First-principles data

Within r2SCAN+rVV10, BaO (P6<sub>3</sub>/mmc, no. 194) is found to have a rigidity modulus of 13.2 GPa, a modulus of elasticity of 37.1 GPa, a lateral contraction ratio ν of 0.40, a volumetric mass density of 5.19 g/cc, a bulk modulus B of 62.9 GPa and an A<sub>U</sub> of 8.6. Experiment gives BaO (Fm-3m) a shear modulus of 35.4 GPa. Experiment gives BaO (halite type, Fm-3m) a density of 6.02 g/cm³. Experiment gives BaO (rock salt, Fm-3m) a Poisson's ratio of 0.287 (296 K, adiabatic, Hill average of single-crystal constants, ultrasonic pulse) and a bulk modulus of 75.4 GPa (298 K, adiabatic, Hill average of single-crystal constants, ultrasonic pulse).